First-principles data

crystal & space group & system & functional & remark & result & measured \\
\hline
ordered KMgSb₀.₅As₀.₅ & C2/c, No. 15 & tellurium replacing arsenic, 1-in-4 replacement & GGA-PBEsol & doubtful & substitution energy 0.4 eV & - \\
ordered KTa₀.₅Nb₀.₅O₃ & Fm3̄m, No. 225 & - & GGA-PBEsol & - & volume 13 Å3/atom & - \\
LiGaS₂ & P3m1, No. 156 & (112̄0) slab, 7.6 Å slab & LDA & - & EA 4.2 eV & - \\
RuNiAl₆ & P6̄m2, No. 187 & neutral nickel on the aluminum site (next to 7 Al, 1 Ni and 3 Ru), 32-atom simulation cell & r²SCAN & - & density of states within about 0.4 eV of the Fermi energy 0.211 states/eV per atom & - \\
ordered W₀.₅Mo₀.₅Se₂ & P6̄m2, No. 187 & - & LDA & - & calculated width of the largest electronic gap close to E_F 0.837 eV; calculated highest occupied to lowest unoccupied eigenvalue gap 0.837 eV & W0.5Mo0.5Se2 (monolayer, P63/mmc): optical gap 1.65 eV (monolayer, 12 K, photoluminescence) \\
ordered HgS₀.₆Se₀.₄ & R3m, No. 160 & (112̄0) slab, 6.4 Å slab & PET-OMat-S (machine-learned potential) & - & E_surf 0.1 J/m2 & - \\
MnP-type PtSi & - & (0 0 1) slab, 9.0 Å slab & GGA-PBE & - & density of states within about 0.2 eV of the Fermi energy 0.427 states/eV per atom & - \\
Mg2SSe & R-3m & - & GGA-PBEsol & - & cell length a 3.757 Å; c lattice constant 18.41 Å; calculated density 3.533 g/cm³; average nearest-neighbour interatomic distance 2.640 Å; minimum distance between any two atoms 2.622 Å & - \\
NaSnP & P63mc & Al substituting for Sn, 1 in 8 & r²SCAN & - & cell length a 3.909 Å; c lattice constant 11.40 Å; mean distance between the dopant and its 3 nearest neighbours 2.394 Å; relative variation of the volume per atom -1.665 % & - \\
ScIn₃C₃ & P6̄m2, No. 187 & (112̄0) slab, 7.6 Å slab & r²SCAN & - & E_surf -0.2 J/m2 & - \\
chalcopyrite CuInS₂ & I4̄2d, No. 122 & (1 1 0) slab, 3.9 Å slab & PBE+D4 & - & ionization potential 5.4 eV & CuInS2 (I-42d): ionisation energy 5.05 eV \\
bcc Fe & Im-3m & (001) surface, 7.1 Å film & r²SCAN & - & workfunction 3.7 eV & work function 4.67 eV ((001) face) \\
PtSeTe & P3m1, No. 156 & (112̄0) slab, 3.9 Å slab & GGA-PBE & - & average nearest-neighbour interatomic distance 2.467 Å; slab thickness between the outermost nuclei 2.750 Å; minimum distance between any two atoms 2.387 Å & - \\
Si & Ia3̄, No. 206 & (1 1 0) slab, H-terminated 7.1 Å slab & GGA-PBE & - & γ (relative to bulk and molecular H₂) 0.094 J/m2 & - \\
SrMg2CO & P3m1 & (11-20) surface, 3.7 Å film & vdW-DF-cx & doubtful: it includes the strain energy of another functional's geometry & E_surf 1.2 J/m2 & - \\
SnO₂ & P3̄m1, No. 164 & nanosheet, 2-layer slab & PBE+D3(BJ) & - & EA 6.0 eV & SnO2 (P42/mnm): electron affinity 4.9 eV \\
GaAl₅P₂As₄ & Cm, No. 8 & (0 1 0) slab, 18.0 Å slab & TPSS & - & calculated bandgap energy 1.0 eV & - \\
ThCl₄ & I4₁/amd, No. 141 & neutral thorium vacancy, 30-atom simulation cell & r²SCAN & doubtful: the cell, or its vacuum, may be too small for this result & average outward movement of the atoms coordinating the defect site 0.283 Å; maximum atomic displacement in the host lattice 0.594 Å & - \\
Au₂O₃ & Fdd2, No. 43 & (0 1 0) slab, 12.8 Å slab & GGA-PBEsol & - & ionization potential 6.5 eV & - \\
HfSe₂ & P3̄m1, No. 164 & bromine replacing selenium, biaxial ε_∥ = -0.75% on (0001), 12.5% Br & PBE+D3(BJ) & - & cell length a 3.687 Å; c lattice constant 6.160 Å; mean distance between the dopant and its 3 nearest neighbours 2.771 Å; relative variation of the volume per atom 1.036 % & - \\
W₂MoS₅Te & Cm, No. 8 & neutral sulfur vacancy (site 2 of 5), 27-atom cell, μ_i = μ_i(pure element) & PET-OMat-S+D3(BJ) (machine-learned potential) & - & energy of formation 3.4 eV & - \\
wurtzite GaP & P6₃mc, No. 186 & (112̄0) slab, 5.7 Å slab & rSCAN & - & EA 4.6 eV & GaP (cubic, F-43m): electron affinity 4 eV \\
Gd2O2Se & P-3m1 & (11-20) surface, 5.8 Å film & GGA-PBEsol & - & ionization potential 4.1 eV & - \\
chalcostibite CuSbS₂ & - & (1 0 0) slab, 9.0 Å slab & GGA-PBEsol & - & E_surf 0.5 J/m2 & - \\